formula & symmetry & system & expt. & theory & atomic volume [Å^3/atom] \\
\hline
Mn3Ni6InGa2 & P-3m1 & biaxially strained by +2.4% in the (0001) plane & - & DFT (PBE) & 13.2 \\
Sc2AlGa3N6 & Pm & - & - & MACE-MPA-0 (machine-learned potential) & 10.2 \\
Fe6CoPt & P4/mmm & -3.6% uniaxial strain along [110] & - & SevenNet-l3i5 (machine-learned potential) & 12.1 \\
hexagonal diamond Si & P63/mmc & -0.5% biaxial strain in the (10-10) plane & unstrained Si (Fd-3m): volume 20.02 Å³/atom (diffraction) & DFT (PBE) & 20.3 \\
Pb3Si5 & Pmm2 & - & - & r²SCAN+rVV10 & 26.5 \\
In2Al5N7 & I-4m2 & - & - & PET-OMat-S (machine-learned potential) & 12.0 \\
SrLaAlO4 & I4mm & - & - & DFT (PBEsol) & 12.5 \\
Co2FeSi & Fm-3m & - & - & DFT (PBE) & 11.2 \\
NaGdSSe & R3m & -1.5% biaxial strain in the (0001) plane & - & DFT (PBEsol) & 23.5 \\
MgNb2Se6 & P4_2/mnm & - & - & DFT (PBE) & 24.8 \\
Mn2Fe2N & Cmmm & - & - & PET-OMat-S (machine-learned potential) & 10.3 \\
Cd2Zn3S4Se & R3m & pressurized to 1 GPa & - & WC & 21.6 \\
AgAu4Sb & P-6m2 & - & - & PET-OMat-S (machine-learned potential) & 19.4 \\
Na4MnN2S & P4/mmm & at 3 GPa & - & SevenNet-l3i5 (machine-learned potential) & 14.7 \\
CaH2 & P42/mnm & at 16 GPa & CaH2 (Pnma) at ambient pressure: volume 11.98 Å³/atom (diffraction) & PET-MAD-S 1.6 (machine-learned potential) & 11.4 \\
ST12 C & - & - & C (Fd-3m): volume 5.67 Å³/atom (293 K, diffraction) & DFT (PBE) & 5.6 \\
CdHgTe2 & P3m1 & - & - & DFT (PBEsol) & 34.5 \\
AuCuO4 & Amm2 & - & - & PBE+D3(BJ) & 11.3 \\
rock-salt CdS & Fm-3m & - & CdS (F-43m): volume 24.81 Å³/atom (diffraction) & DFT-LDA & 19.2 \\
PbSi5C5Sn & P3m1 & pressurized to 4 GPa & - & DFT-LDA & 12.7 \\
RuTiS4 & Cmmm & pressurized to 2.5 GPa & - & PET-OMat-S (machine-learned potential) & 18.2 \\
Pd5CdSe & P4/mmm & - & - & DFT (PBEsol) & 15.9 \\
W3Sb7 & Im-3m & - & - & DFT (PBEsol) & 21.8 \\
AlO & F-43m & - & - & DFT-LDA & 11.0 \\
HfSn3O8 & Cm & - & - & PET-OMat-S (machine-learned potential) & 14.6 \\
Y3Ga4N7 & C2/m & - & - & r2SCAN meta-GGA & 12.1 \\
Ti3HfCN3 & R3m & biaxially strained by +1.5% in the (0001) plane & - & r2SCAN meta-GGA & 10.4 \\
Pb2MnS3 & C2/m & biaxially strained by -0.8% in the (100) plane & - & MACE-MPA-0 (machine-learned potential) & 23.4 \\
N2OBr & R-3m & - & - & DFT-LDA & 13.5 \\
Ga2AlInSe6 & Cm & - & - & r2SCAN meta-GGA & 25.0 \\
rhombohedral Sb & R-3m & - & volume 30.14 Å³/atom (diffraction) & r2SCAN meta-GGA & 31.5 \\
rock-salt ZrN & Fm-3m & - & volume 11.99 Å³/atom (diffraction) & DFT (PBE) & 12.3 \\